First-principles data

Crystal, Space group, System, Theory, Remark, Result, observed
Cr₄GeC₂As, #187, "P(C) defect, on 1 of 8 sublattice sites", GGA-PBEsol, doubtful, a-axis lattice constant 3.010 Å; length of lattice vector c 11.48 Å; average distance from the dopant site to its 6 nearest neighbors 2.207 Å; per-atom volume change ΔV/V0 3.583 %, -
CuAlSTe, Cc, "As substituting for Te, 1 in 10", r²SCAN, -, a-axis lattice constant 7.984 Å; length of lattice vector b 7.980 Å; length of lattice vector c 6.793 Å; average distance from the dopant site to its 4 nearest neighbors 2.399 Å; per-atom volume change ΔV/V0 -1.050 %, -
Sn2Ge3SiN8, R3m, -, r²SCAN, -, a-axis lattice constant 5.945 Å; length of lattice vector c 14.74 Å, -
ordered W₀.₇₅Mo₀.₂₅Se₁.₂₅Te₀.₇₅, #1, "S(Te) defect (next to 3 W), on 1 of 12 sublattice sites", r2SCAN+rVV10, -, a-axis lattice constant 3.373 Å; length of lattice vector b 5.833 Å; length of lattice vector c 14.11 Å; average distance from the dopant site to its 3 nearest neighbors 2.415 Å; per-atom volume change ΔV/V0 -0.910 %, -
Sr₃Pd₄Bi₂Sb₂, #164, "Pb(Bi) defect, on 1 of 8 sublattice sites", r²SCAN, -, a-axis lattice constant 4.788 Å; length of lattice vector c 14.25 Å; average distance from the dopant site to its 4 nearest neighbors 2.886 Å; per-atom volume change ΔV/V0 -0.010 %, -
ZrTiMoCu, #216, "Ta(Ti) defect, on 1 of 8 sublattice sites", r²SCAN, -, a-axis lattice constant 6.413 Å; average distance from the dopant site to its 8 nearest neighbors 2.775 Å; per-atom volume change ΔV/V0 0.397 %, -
cadmium(II) telluride, -, -, r²SCAN, -, a-axis lattice constant 6.557 Å, "a = 6.477 Å (sphalerite, 298 K)"
Sr₂Sb, #139, -, r²SCAN, -, a-axis lattice constant 5.035 Å; length of lattice vector c 17.82 Å; crystallographic density Dx 4.368 g/cm³; average nearest-neighbor distance 3.384 Å; minimum distance between any two atoms 3.338 Å, "a = 5.002, c = 17.405 Å (diffraction)"